First-principles data

Calculations on cubic CsHgCl3 with SevenNet-0 (machine-learned potential) yield an atomic volume of 31.7 Å³/atom. When CsHgCl3 (Pm-3m) is measured, the volume is 32.20 Å³/atom (diffraction). With WC, we obtain for tetragonal CaAuCuGe2 (I-4m2, tetragonal) an electronic DOS in a window of about ±0.2 eV centered on the Fermi energy of 0.312 states/eV per atom. With optB86b-vdW, we obtain for tetragonal strontium aluminum niobate (P4/mmm, tetragonal) a computed minimum vertical band gap of 1.268 eV. Calculations on orthorhombic BaMgAuGa2 (Imm2, orthorhombic) with vdW-DF2 yield a formation energy from the elements of -0.58 eV atom⁻¹.